First-principles data

Crystal & Space group & Method & Volume [A^3/atom] & measured \\
\hline
Heusler NbCo2Ga & - & CHGNet 0.3.0 (machine-learned potential) & 13.2 & volume 13.17 Å³/atom (diffraction) \\
Ca2Ni & Pnma & r²SCAN & 29.0 & - \\
Zr2ZnSi & Amm2 & GGA-PBEsol & 17.9 & - \\
1T-TiTe2 & P-3m1 & rev-vdW-DF2 & 26.5 & volume 26.76 Å³/atom (diffraction) \\
TaNbN & P2_1/m & PET-OMAD-S (machine-learned potential) & 13.2 & - \\
Hg2SSe & I-42d & GGA-PBEsol & 27.0 & - \\
delafossite ScCuO2 & R-3m & HSE & 12.9 & volume 12.75 Å³/atom (diffraction) \\
LaScNiS3 & P2_1/m & r2SCAN+rVV10 & 19.5 & - \\
InAlBSb3 & Imm2 & r²SCAN & 27.2 & - \\
BaCaRu2O6 & Pmn2_1 & GGA-PBEsol & 11.9 & - \\
Ta4Mo3 & C2/m & EAM (force field) & 16.9 & - \\
Rb2ZnGe & Cmcm & r²SCAN & 34.6 & - \\
Cs2ZnSnTe3Se & Cm & PET-OMat-S (machine-learned potential) & 39.1 & - \\
Sr2SnP2 & Cmc2_1 & HSE & 27.6 & - \\
TaCo & P6_3/mmc & r2SCAN+rVV10 & 13.7 & - \\
CdHgS2 & R3m & Stillinger-Weber (force field) & 25.0 & - \\